(NH4)2S4 [I-42d] by r2SCAN+rVV10 => volume 13.3 Å³/atom
tetragonal Gd2NbPt5Se [#129] by r²SCAN => density 14.09 g/cm³, energy above competing phases 22 meV/atom, cohesive energy 6.21 eV/atom, states at Fermi level 0.28 per eV per atom
C14 Laves phase Cu3Mg2Si by PBE => shear modulus 63.2 GPa, Young's modulus 157 GPa
monoclinic ScAsO4·2H2O [#14] by DD-r2SCANH with spin-orbit coupling => calculated band gap 8.83 eV
orthorhombic BaCu3InS4 [#40] by HSE06 => calculated least direct gap 2.03 eV; vs experiment: band gap 2.02 eV (UV-vis diffuse reflectance)
rhombohedral Cs2F6Zr [#166] by r²SCAN => energy of formation -3.68 eV/atom
tetragonal Li2S4SnSr [#121] by r²SCAN => energy of formation -1.43 eV/atom
tetragonal Ba2F8Th [#139] by r²SCAN => calculated least direct gap 7.54 eV